| formula | space group | case | theory | remark | result | experiment |
|---|---|---|---|---|---|---|
| ThSi2-type YSi2 | - | antimony at the silicon position (Sb(Si)), 1 out of 36 | vdW-DF-cx | - | density of states within about 0.4 eV of the Fermi level 0.417 states/eV per atom | - |
| YGaAl2 | P4/mmm | lead at the aluminum position (Pb(Al)), 1 out of 16 | HSE12s | - | density of states within about 0.4 eV of the Fermi level 0.317 states/eV per atom | - |
| ZrOsAs | P31m | neutral arsenic-site vacancy (V(As)) (next to 3 Os and 6 Zr), relative to the pure elements, supercell of 27 atoms | MS-PBEl | doubtful: it includes the strain energy of another functional's geometry | formation energy 3.47 eV | - |
| Pb2OF2 | P4_2/nmc | (100) face, 12.3 Å thick film | SevenNet-0 (machine-learned potential) | - | surface energy 0.23 J/m² | - |
| Sc4RhAu2Ag | R-3m | (11-20) surface, 7.1 Å film | HSE03 | doubtful: it includes the strain energy of another functional's geometry | surface energy 1.19 J/m² | - |
| TaVMo6 | P4/mmm | hafnium at the tantalum position (Hf(Ta)), 1 out of 4 | optB88-vdW | doubtful: it includes the strain energy of another functional's geometry | substitution energy 0.14 eV | - |
| BaCa2Zn11 | Immm | - | vdW-DF-cx | - | density of states within about 0.4 eV of the Fermi level 0.351 states/eV per atom | - |
| Pd2Au3CuSn6 | C2/m | - | HSE | - | theoretical band gap 0.00 eV | - |
| PtCu4 | - | thin film exposing the (001) face, thickness ~7 Å, Co replacing the outermost Cu atoms | HSEsol | - | theoretical band gap 0.00 eV | - |
| Ti2Sn3S6Se4 | C2/m | - | LDA | - | density of states within about 0.4 eV of the Fermi level 0.285 states/eV per atom | - |
| Sb2Te3 | P-3m1 | - | optB88-vdW | - | volume 35.5 Å³ per atom | Sb2Te3 (R-3m): volume = 31.97 Å³/atom (302 K, diffraction) |
| Rb2LiAlF6 | P-3m1 | - | SevenNet-l3i5 (machine-learned potential) | - | lowest optical phonon at the zone centre (negative if imaginary) 23.14 cm⁻¹ | - |
| La2Bi2O4I3Br | I4mm | - | r2SCAN+D3(BJ) | - | electron effective mass 0.28 electron masses | - |
| Co4NiCu2 | R3m | (11-20) face, 6.1 Å thick film | r²SCAN | - | mean distance to the nearest neighbour 2.368 Å; distance between the film's outermost nuclei 4.917 Å; shortest distance between two atoms 2.322 Å | - |
| In3Ga3S2Te4 | Cm | two-dimensional (2D) nanosheet, 3 monolayers | r2SCAN+D3(BJ) | - | ionization energy 5.42 eV | - |
| LaYInGa | F-43m | (110) face, 7.9 Å thick film | GGA-PBEsol | - | theoretical band gap 0.00 eV | - |